Simulation summary

When CaZn2Sn (space group Fm-3m) is calculated with PET-MAD-S 1.6 (machine-learned potential), the heat of formation is -0.22 eV atom⁻¹.
When rhombohedral InO6SnSrY (space group R3) is calculated with PBEsol, the effective mass of electrons is 0.32 m_e.
When hexagonal FLaSe (space group P6_3/mmc) is calculated with PBEsol+SOC, the calculated direct band gap is 1.480 eV. In the lab, FLaSe (P63/mmc) shows a band gap of 2.81 eV (powder, diffuse reflectance).
When B1 InN (ε = +3% along [110], all other strain components zero) is calculated with HSE06, the min. optical phonon freq. at Γ (imag. as negative) is 222.0 cm-1.
When monoclinic IrNb (space group P2/m) is calculated with PET-OMat-S (machine-learned potential), the heat of formation is -0.50 eV atom⁻¹.
When orthorhombic BiS3Sb (space group Pmn2_1) is calculated with PET-OMAD-S+D3(BJ) (machine-learned potential), the heat of formation is -0.48 eV atom⁻¹.
When trigonal Au2Ga2Sn (space group P-3m1) is calculated with SCAN+rVV10, the atomic volume is 20.0 A^3/atom.
We ran HISS+SOC on orthorhombic BeCdPo2 (space group Pmn2_1) and found that its calculated direct band gap is 0.375 eV and its directionally averaged hole effective mass (harmonic mean) is 0.062 m_e.